How well do first-principles methods describe MgPr4Ni (F-43m)?

Lattice constant a: calculated: PBE 14.14 Å | measured: 14.037 Å (X-ray diffraction)